formula, space group, system, experiment, method, remark, result
rhombohedral Hf2CO, "R-3m, no. 166", -, -, "r2SCAN, with independent particles", -, film's extinction coefficient k at 365 nm 1.37; film's refractive index n at 365 nm 1.50
tetragonal Sc2BiO, "P4/nmm, no. 129", -, -, DFT-r2SCAN, -, formation energy -2.01 eV/atom
triclinic La4MgTi3O12, "P-1, no. 2", -, -, DFT-r2SCAN, -, largest atomic moment 0.55 μB; magnetisation 0.09 T; size of the spin polarisation at Fermi level 100 %; lead of parallel spins over the best other order 8 meV per magnetic atom
tetragonal CuMgInTe3, "I-42d, no. 122", temperature: 300, -, DFT-HSE06, -, lattice thermal conductivity in its best direction at 300 K by the Boltzmann equation in HSE06 5.84 W/(m K); mean lattice thermal conductivity with one isotope of each element at 300 K by the Boltzmann equation in HSE06 5.50 W/(m K); share of the heat-carrying phonons' scattering that is by four-phonon collisions at 300 K by the Boltzmann equation in HSE06 17.9 %; free path beyond which half of the heat is carried at 300 K by the Boltzmann equation in HSE06 128.4 nm; lattice thermal conductivity along a at 300 K by the Boltzmann equation in HSE06 5.84 W/(m K); lattice thermal conductivity along b at 300 K by the Boltzmann equation in HSE06 5.84 W/(m K)
orthorhombic SrSnO3, "Pnma, no. 62", -, -, DFT-r2SCAN, -, lattice thermal conductivity in its best direction at 300 K by the Boltzmann equation in r2SCAN 5.03 W/(m K)
rhombohedral LaAlO3, R-3c, -, band gap = 5.6 eV (perovskite), r2SCAN0, -, computed band gap 6.42 eV
A15 V3Pt(111) slab, "Pm-3n, no. 223", -, -, DFT-r2SCAN, -, work function 4.06 eV
olivine-type LiScSiO4, -, -, -, DFT-HSE06, -, computed band gap 6.69 eV
rhombohedral Na2ZnIn3(11-23) slab, "R-3m, no. 166", -, -, DFT-r2SCAN, -, work function 3.52 eV
cubic AgTe2, "Pa-3, no. 205", -, -, DFT-r2SCAN, -, volume 28.8 Å³/atom
K2NiF4-type CaNdAlO4, "I4mm, no. 107", -, -, DFT-HSE06, -, "highest vibration at Γ, without the longitudinal shift, in HSE06 756 cm⁻¹; strength of the strongest infrared line in HSE06 1616 km/mol per formula unit; strength per volume of all the infrared lines in HSE06 69.68 km/mol per Å³; share of the strongest infrared line in the strength of all, in HSE06 28 %; frequency of the strongest infrared line in HSE06 180 cm⁻¹"
calcite-type ScBO3, "R-3c, no. 167", -, -, DFT-r2SCAN, -, lattice thermal conductivity in its best direction at 300 K by the Boltzmann equation in r2SCAN 18.33 W/(m K)
orthorhombic SrMg2Au, "Cmcm, no. 63", -, -, DFT-r2SCAN, -, formation energy -0.50 eV/atom
trigonal Li3HoP2, "P-3m1, no. 164", -, -, r2SCAN+rVV10, 4f levels left out, computed band gap 0.49 eV
D019 MoRh3, -, -, -, G₀W₀@r2SCAN, -, lifetime of electrons at 2 eV by G0W0 5.1 fs; inelastic mean free path of electrons at 2 eV by G0W0 2.1 nm; inelastic mean free path of electrons at 5 eV by G0W0 1.6 nm; lifetime of holes at 2 eV by G0W0 6.3 fs; inelastic mean free path of holes at 2 eV by G0W0 2.0 nm
tetragonal BeZnGe2As4, "I-42m, no. 121", -, -, r2SCAN+rVV10, without scattering by electrons, lattice thermal conductivity along a at 300 K by the Boltzmann equation in r2SCAN 32.75 W/(m K); lattice thermal conductivity along b at 300 K by the Boltzmann equation in r2SCAN 32.75 W/(m K); lattice thermal conductivity along c at 300 K by the Boltzmann equation in r2SCAN 24.99 W/(m K); mean lattice thermal conductivity with one isotope of each element at 300 K by the Boltzmann equation in r2SCAN 31.78 W/(m K); lattice thermal conductivity in its best direction at 300 K by the Boltzmann equation in r2SCAN 32.75 W/(m K)
hexagonal Cr3AlC2, "P6_3/mmc, no. 194", -, -, DFT-r2SCAN, -, volume 10.9 Å³/atom
hexagonal Ni2Si, -, -, volume = 10.22 Å³/atom (diffraction), DFT-r2SCAN, -, volume 10.6 Å³/atom
orthorhombic Hf3PdC(130) slab, "Cmcm, no. 63", -, -, DFT-r2SCAN, -, surface energy 1.97 J/m2
orthorhombic YMoO3, "Pnma, no. 62", -, -, Boltzmann equation in r2SCAN+U, -, "share of the lattice thermal conductivity that is tunnelling between modes at 300 K by the Boltzmann equation in r2SCAN+U 29.49 %; mean width of the phonons, as a share of their frequency, in r2SCAN+U at 300 K 6.5 %"
tetragonal Ag2ZnSiS4, "I-4, no. 82", -, -, HSE06+D3, -, formation energy -0.61 eV/atom
tetragonal Hg8In(211) slab, "I4/mmm, no. 139", -, -, r2SCAN+rVV10, -, surface energy 0.48 J/m2
tetragonal LiBeAs, "P4/nmm, no. 129", "bands: hse06, direction: fastest, kelvin: 300, field: 100, length: 50, screening: 0.0133", -, "ensemble Monte Carlo (on r2SCAN's valleys corrected by HSE06, with an input set by hand)", with an input chosen by hand, electron mobility along the field by Monte Carlo 1200 cm²/(V s)
gamma-SeO2, -, -, -, r2SCAN+rVV10, -, shear modulus 17 GPa; Young's modulus 44 GPa
monoclinic Cu2CdSnSeS3, "Cm, no. 8", temperature: 300, -, DFT-r2SCAN, -, lattice thermal conductivity along c at 300 K by the Boltzmann equation in r2SCAN 5.23 W/(m K)
CuGe12Si16P3, P1, -, -, "HSE06 with spin-orbit coupling where it matters, averaged at 300 K, over all directions", -, mean hole mass in HSE06 0.37 mₑ
MnOs, P-6m2, "j: 1.2, double counting: fixed, bands: r2scan, kelvin: 600, wavelength: 5000", -, "r2SCAN+DMFT at 600 K with J = 1.2 eV and a fixed double counting, paramagnetic, from the conductivity under 0.5 eV", -, plasma energy of the conductivity under 0.5 eV by DMFT 5.60 eV
triclinic Ti6VO12, "P1, no. 1", -, -, r2SCAN+U, -, volume 10.2 Å³/atom
ZrTiIr, I4mm, -, -, DFT-r2SCAN, -, bulk modulus 170 GPa
ZrNbSi, Pnma, (210) surface, -, DFT-r2SCAN, -, surface energy 2.13 J/m2
stannite-type CuZn2GaS4, -, -, -, "r2SCAN, of the electrons alone, at long wavelengths", -, birefringence 0.027; refractive index 2.508
orthorhombic Ho11Ni4Al9, "Cmmm, no. 65", -, -, DFT-r2SCAN, -, phonon-limited resistivity at 300 K along the best direction in r2SCAN 25.82 μΩ cm